DFT results

* NiSi (Pmmn, #59): LDA volume per atom 10.9 Å^3/atom; vs observed: NiSi (Pnma): volume = 12.10 Å³/atom (diffraction)
* AlZn2MgCa (I-4m2, #119), -0.75% biaxial strain in the (001) plane: PET-OMat-S (machine-learned potential) volume per atom 20.8 Å^3/atom
* AlInScN3 (P3m1, #156), -1.5% uniaxial strain along [1-100]: TPSS volume per atom 10.9 Å^3/atom
* Mo3WTi4C4 (R3m, #160): r2SCAN volume per atom 12.6 Å^3/atom